DFT results

Formula, Symmetry, Case, Functional, Remark, Result, experiment
alpha-MnTe, P63/mmc, -, GGA-PBE, -, largest atomic spin magnetic moment 3.987 μ_B; mean Fermi velocity ⟨v_F⟩ 2.889 10⁵ m/s, "ordered moment = 4.62 μB (for Mn, at 2 K, by neutron diffraction, on a single crystal)"
SnPbTe2, Pmma, -, PET-OMat-S (machine-learned potential), -, cell volume per atom 34.8 Å³/atom, -
ordered TiGe0.25Si1.75, C2, +3% uniaxial strain along [001], PET-OMAD-S (machine-learned potential), -, energy relative to the unstrained structure 12.23 meV/atom; uniaxial stress (tension positive) 8.913 GPa, -
scandium monochloride (ScCl), R-3m, -, r2SCAN+D3(BJ), -, DOS near E_F (about ±0.2 eV) 1.623 states/eV per atom; mean Fermi velocity ⟨v_F⟩ 1.114 10⁵ m/s, -
SrCaPt10, P6/mmm, -, GGA-PBE, -, enthalpy of formation -0.53 eV/atom, -
ordered W0.5Mo0.5, Cmmm, "-3.6% biaxial strain in the (001) plane, other dimensions held", LAK, -, DOS near E_F (about ±0.2 eV) 0.454 states/eV per atom; energy relative to the unstrained structure 93.55 meV/atom; ⟨σ_∥⟩ (tension positive) -27.95 GPa, -
Ga9Co3Y2, Cmcm, -, GGA-PBE, -, largest atomic spin magnetic moment 0.000 μ_B, -
SnNbS2Se2, P3m1, -1.6% biaxial strain in the (0001) plane, rev-vdW-DF2, -, cell length a 3.540 Å; c 12.30 Å; crystal density 5.393 g/cm3; mean NN distance 2.570 Å; shortest S nearest-neighbour distance 2.504 Å; longest center-to-vertex distance in the S coordination polyhedron 2.562 Å, -
Zn4Mn, Im-3m, -, revTPSS, not the ground state, largest atomic spin magnetic moment 2.928 μ_B, -
Mg2CdZnO4, P4/mmm, +1.5% biaxial strain in the (001) plane, HSE, -, calculated energy gap 1.64 eV, -
Fe2YSi2, I4/mmm, -, LDA, -, DOS near E_F (about ±0.2 eV) 0.917 states/eV per atom, -
α-quartz GeO2, P3121, -, LDA, -, calculated E_g^dir 3.340 eV, "band gap = 6.6 eV (hexagonal, quartz type)"